Calculated properties

| crystal | symmetry | system | functional | remark | result | expt. |
|---|---|---|---|---|---|---|
| As2FeAlO6 | R3m | - | PET-OMat-S (machine-learned potential) | - | bulk modulus 90 GPa | - |
| In5ScN6 | P31m, #157 | lattice parameters set to In5AlN6 values | GGA-PBEsol | - | elastic constant C33 237.3 GPa; elastic constant C44 42.91 GPa; Poisson's ratio (Hill average) 0.377; longitudinal speed of sound in a polycrystal 5.900 km/s; transverse speed of sound in a polycrystal 2.624 km/s; elastic Debye temperature 361.5 K | - |
| hexagonal-diamond germanium | - | - | GGA-PBE | - | density 5.054 g/cm³; mean distance to the nearest neighbour 2.489 Å; lattice constant a 4.059 Å; lattice constant c 6.688 Å; mean distance from the Ge site to its 4 nearest neighbours 2.493 Å | Ge (P63/mmc): a = 3.986, c = 6.577 Å (nanostructure, synchrotron X-ray diffraction); Ge (fcc, Fd-3m): density = 5.32 g/cm³ (293 K) |
| Cu2GaAlS4 | I-4, #82 | - | DFT-LDA | - | energy of formation -0.80 eV per atom | - |
| KLaTi2O6 | P4/mmm, #123 | -1% (001) biaxial strain | DFT-LDA | - | theoretical smallest direct gap 1.947 eV | - |
| rock-salt yttrium arsenide | Fm-3m, #225 | - | GGA-PBEsol | - | volume 23.8 Å³ per atom | volume = 24.21 Å³/atom (diffraction) |
| Ca2TiMnO6 | P4/mmm, #123 | - | DFT-LDA | - | net moment 0.30 μB per atom | - |
| HfSi5C5Sn | P3m1 | - | GGA-PBEsol | - | theoretical band gap 0.00 eV | - |
| GeSe | - | sheet, +2% biaxial strain in its plane | GGA-PBEsol | - | ionization potential 4.60 eV | - |
| SrPbTi2O6 | Amm2, #38 | - | SevenNet-l3i5+D3(BJ) (machine-learned potential) | - | bulk modulus 115 GPa | - |
| PbGe2Te3 | P-3m1, #164 | - | r²SCAN | - | volume 29.3 Å³ per atom | - |
| Li2Ge2O5 | Ccc2 | - | r²SCAN | - | theoretical smallest direct gap 4.112 eV | - |
| GeSi5 | I-4m2, #119 | - | GGA-PBEsol | - | energy of formation 0.01 eV per atom | - |
| Pt3Zn3Sn2 | Pmm2, #25 | +2% uniaxial deformation along [100] | SCAN | - | theoretical band gap 0.00 eV | - |
| Li3Fe3NbO8 | R-3m | -1.5% uniaxial strain along [0001] | GGA-PBE | - | mean transverse strain 0.197 % | - |
| TiO2-II | Pbcn | -1.5% biaxial strain in the (100) plane | GGA-PBE | - | volume 10.3 Å³ per atom | unstrained TiO2 (P42/mnm): volume = 10.41 Å³/atom (diffraction) |
| WMo2S6 | Cm, #8 | +0.75% uniaxial deformation along [010] | PBE+D3(BJ) | - | theoretical band gap 0.81 eV | - |
| GeBiGaTe4 | - | sheet, on the lattice of GeBiSbTe4 | GGA-PBEsol | - | mean distance to the nearest neighbour 2.888 Å; height between the outermost atoms 10.36 Å; mean distance from the Ga site to its 6 nearest neighbours 2.887 Å | - |
| Si3Ge2Sn | Imm2, #44 | -1% (001) biaxial strain | PET-OMat-S (machine-learned potential) | - | volume 23.5 Å³ per atom | - |
| Ge7Si | Pmm2, #25 | -3% (100) biaxial strain | Tersoff (force field) | - | energy relative to the unstrained cell 24.30 meV/atom; mean in-plane stress, positive in tension -6.046 GPa | - |
| MnCuCd2 | P4/mmm | +2.4% biaxial strain in the (001) plane | DFT-LDA | - | net moment 0.97 μB per atom | - |
| TiWO5 | Pmc21, #26 | - | GGA-PBEsol | - | volume 16.0 Å³ per atom | - |
| ZrTiO4 | P21/m | at 9 GPa | GLLB-SC | - | mean electron mass 2.51 electron masses | - |
| Bi2O2S | I4/mmm | - | GGA-PBEsol | - | lowest optical phonon at the zone centre (negative if imaginary) 57.35 cm⁻¹ | - |
| Cr3Se4 | - | sheet | DFT-LDA | - | work function 5.14 eV | - |
| Hf3SnO8 | P-43m, #215 | - | SevenNet-l3i5 (machine-learned potential) | - | energy of formation -3.00 eV per atom | - |
| In2PAs | P-4m2, #115 | (100) plane strained biaxially by +2%, remaining dimensions unchanged | DFT-LDA | - | theoretical band gap 0.00 eV | - |
| AgCuAl2 | Pmm2, #25 | - | PET-MAD-S 1.6 (machine-learned potential) | without LO-TO splitting | top optical phonon 320 cm⁻¹ | - |
| Sn2LaNbO6 | C2/m | - | MACE-MPA-0 (machine-learned potential) | - | energy of formation -2.34 eV per atom | - |
| Mg3PAs | Cmme | -3% biaxial strain in the (100) plane | GW (G0W0 from PBE) | - | theoretical smallest direct gap 1.450 eV | - |
| ZrWS4 | P-6m2 | - | GFN1-xTB (tight binding) | doubtful: it relaxed to a cell whose proportions differ from the given one's by over 8% | lowest optical phonon at the zone centre (negative if imaginary) 24.08 cm⁻¹ | - |
| Zr3HfO8 | R-3m, #166 | P = 20 GPa | PET-OMat-S (machine-learned potential) | - | volume 10.3 Å³ per atom | - |